When InP (F-43m) is measured, the Poisson's ratio is 0.292 (isotropic average of measured elastic constants), the transverse speed of sound is 3.08 km/s and the Debye temperature is 420 K (zincblende, 273 K, calorimetric). According to PBE, zinc-blende InP (space group F-43m) (remark: doubtful) has an isotropic Poisson ratio (VRH) of 0.277, a transverse wave speed cT in a polycrystalline solid of 2.617 km s⁻¹ and an elastic-constant Debye temperature TD of 291.2 K.

In the lab, Sr (Fm-3m) shows a Poisson's ratio of 0.284. According to PBE, Sr (space group Im-3m) has an isotropic Poisson ratio (VRH) of 0.283.

In the lab, GaP (F-43m) shows a Poisson's ratio of 0.31 (single crystal), a longitudinal speed of sound of 6.3 km/s, a transverse speed of sound of 3.75 km/s and a Debye temperature of 460 K (zincblende, 0 K). According to MACE-MPA-0 (machine-learned potential), cubic gallium phosphide has an isotropic Poisson ratio (VRH) of 0.281, a polycrystalline P-wave velocity of 5.811 km s⁻¹, a transverse wave speed cT in a polycrystalline solid of 3.209 km s⁻¹ and an elastic-constant Debye temperature TD of 386.5 K.

Experimentally, RbMnF3 (Pm-3m) has a Poisson's ratio of 0.283 (cubic perovskite, 295 K, Hill average of single-crystal elastic constants, ultrasonic pulse), a longitudinal speed of sound of 5.12 km/s (perovskite structure, polycrystal), a transverse speed of sound of 2.81 km/s (perovskite structure, polycrystal) and a Debye temperature of 376.6 K (perovskite (cubic), 295 K, from elastic constants, from room-temperature elastic constants, Hill average). At the PBE level, perovskite rubidium manganese fluoride (space group Pm-3m) (remark: not the ground state) shows an isotropic Poisson ratio (VRH) of 0.303, a polycrystalline P-wave velocity of 4.871 km s⁻¹, a transverse wave speed cT in a polycrystalline solid of 2.591 km s⁻¹ and an elastic-constant Debye temperature TD of 342.8 K.

According to PBEsol, PtSnY (space group F-43m) has an isotropic Poisson ratio (VRH) of 0.358, a polycrystalline P-wave velocity of 3.959 km s⁻¹, a transverse wave speed cT in a polycrystalline solid of 1.861 km s⁻¹ and an elastic-constant Debye temperature TD of 217.4 K.

At the PET-OMat-S (machine-learned potential) level, C3Ge5 (space group P-43m) shows an isotropic Poisson ratio (VRH) of 0.213, a Vickers hardness (empirical model) of 13.43 GPa, a polycrystalline P-wave velocity of 6.580 km s⁻¹, a transverse wave speed cT in a polycrystalline solid of 3.975 km s⁻¹ and an elastic-constant Debye temperature TD of 533.9 K.

Experiment gives IrNb3 (Pm-3n) a Debye temperature of 409 K (polycrystal, calorimetric, low-temperature specific heat). At the r2SCAN level, IrNb3 (space group Pm-3n) shows an isotropic Poisson ratio (VRH) of 0.296, a polycrystalline P-wave velocity of 5.760 km s⁻¹, a transverse wave speed cT in a polycrystalline solid of 3.100 km s⁻¹ and an elastic-constant Debye temperature TD of 400.2 K.